Calculated properties

Sn4Ag3Pt in P2/m, #10
functional: PBEsol
average volume per atom: 21.7 A^3/atom

alpha-disodium disulfide in P-62m, #189
functional: PET-MAD-S 1.6 (machine-learned potential)
average volume per atom: 22.3 A^3/atom
experiment: NaS (R-3m): volume 26.23 Å³/atom (diffraction)